Calculated properties

[r²SCAN] Ge2ON2 (P-62m): volume = 17 Å3/atom [experiment: Ge2ON2 (Cmc21): volume = 13.68 Å³/atom (diffraction)]
[r²SCAN+U] Ba4FeO12Sb2Sr (I4/mmm): volume = 15 Å3/atom
[revTPSS] CuBe (Pm-3m): volume = 9 Å3/atom [experiment: volume = 9.82 Å³/atom (diffraction)]
[vdW-DF3-opt2] 1T-NbTe2 (P-3m1): volume = 26 Å3/atom [experiment: NbTe2 (C2/m): volume = 26.20 Å³/atom (diffraction)]
[vdW-DF-cx] HfNb2Te9 (P2_1/m): volume = 27 Å3/atom
[r²SCAN] HgBe3Br8 (Cc): volume = 59 Å3/atom
[r²SCAN] Fe7O12Ta (Cc): volume = 10 Å3/atom
[r²SCAN] Cu3LaO7Sr2 (Pmmm): volume = 13 Å3/atom
[r²SCAN+rVV10] BiTl (Pmma): volume = 31 Å3/atom
[r²SCAN+rVV10] chalcopyrite CuAlSe2 (I-42d): volume = 21 Å3/atom [experiment: volume = 21.54 Å³/atom (diffraction)]
[GGA-PBEsol] GeMgNiZn2 (P4/nmm): volume = 15 Å3/atom
[r²SCAN+rVV10] As2SbSe6 (C2/c): volume = 25 Å3/atom